Rb4CdP2 [R-3m] by HSE -> calculated electronic band gap 1.23 eV
CsRbAg2BrCl3 [Cm] by HSE -> heat of formation -1.34 eV per atom
YSc3InN5 [Imm2] by HSE -> calculated Eg (direct) 1.774 eV
Hf2InS [R3m], lattice fixed to that of Ti2InS by r²SCAN -> phonon-limited in-plane resistivity ρab at 300 K 23.83 μΩ·cm, c-axis ρe-ph at 300 K 83.59 μΩ·cm, electron-phonon coupling strength λ 0.414, electron MFP at 300 K 5.291 nm
LaAlTa2O8 [Imm2] by r²SCAN -> hole effective mass mh* harmonically averaged over directions 1.277 m_e
NbFeSb [F-43m] by PET-MAD-S 1.6 (machine-learned potential) -> average κL at 300 K 28.12 W/m·K, mean phonon thermal conductivity κph at 300 K, excluding phonon-isotope scattering 28.43 W/m·K; vs observed: thermal conductivity = 17 W/(m K) (polycrystal, 295 K)
MoTiSe2Te2 [P2/m], lattice fixed to that of HfTiSe2Te2 by rVV10+SOC -> density of states within about 0.2 eV of the Fermi energy 0.579 states/eV per atom, largest local spin magnetic moment μ_spin 1.647 μB, largest orbital moment magnitude on any atom 0.019 μB
ScZrNi4Ga2 [P-6m2] by r2SCAN+rVV10 -> density of states within about 0.2 eV of the Fermi energy 0.674 states/eV per atom
YSc3O8 [Cm], biaxially strained by -1.6% in the (010) plane by r²SCAN -> min. optical phonon freq. at Γ (imag. as negative) 157.9 1/cm, mean electronic dielectric constant ε∞ 4.341, static refractive index n(0) averaged over directions 2.083
SbNO [P32] by GGA-PBEsol (remark: doubtful) -> mean electronic dielectric constant ε∞ 5.403, static refractive index n(0) averaged over directions 2.324
AuAlS2 [R-3m] by DD-r2SCANH -> calculated electronic band gap 2.78 eV
Nb5Hf [C2/m] by HSE (remark: without LO-TO splitting) -> ω_max(Γ) 197 1/cm
La3CuSnSe7 [P63], -1.2% biaxial strain in the (0001) plane by HSE -> calculated Eg (direct) 2.166 eV
YLaO3 [R32] by r²SCAN -> D_calc 5.714 g/cc, mean NN distance 2.309 Å, cell length a 6.031 Å, c-axis lattice parameter 15.27 Å, mean bond length between the La site and its 6 nearest neighbours 2.447 Å
MgRh2AgB [P4/mmm] by GGA-PBEsol (remark: doubtful) -> intrinsic resistivity at 300 K 39.7 μΩ·cm
ordered Si0.25Ge0.75 [Imm2] by Tersoff (force field) -> mean atomic volume 21.9 A^3/atom
BaPdSnSi2 [I4mm] by DFT-LDA -> heat of formation -0.57 eV per atom
NbFe2In [Fm-3m], -1% biaxial strain in the (110) plane by OFR2 -> density of states within about 0.2 eV of the Fermi energy 0.235 states/eV per atom, mean Fermi velocity ⟨vF⟩ 1.424 10⁵ m/s, E(ε) − E(0) 3.980 meV per atom, average in-plane stress (σxx + σyy)/2 (tensile > 0) -4.253 GPa
SrCdOTe [Cmc21] by HSE -> mean atomic volume 26.5 A^3/atom
Y3InN [Pm-3m], +0.75% biaxial strain in the (001) plane by HSE (remark: without LO-TO splitting) -> ω_max(Γ) 413 1/cm
ScGe2 [Cmcm] by HISS (remark: without LO-TO splitting) -> ω_max(Γ) 286 1/cm
NiRh3Al8 [Pm-3m] by MS-B86bl -> calculated electronic band gap 0.00 eV
FeAuF6 [R-3], +1.6% biaxial strain in the (10-10) plane, other dimensions held by N12-SX -> magnetization M 0.38 μ_B/atom
ZrCoZn [Cmcm], uniaxially strained by +1.6% along [001] by r²SCAN -> min. optical phonon freq. at Γ (imag. as negative) 133.6 1/cm